{"formula": "chalcopyrite CdGeP2", "measured": "volume = 22.15 Å³/atom (diffraction)", "xc": "r²SCAN+rVV10", "V/N [Å^3/atom]": 22.2}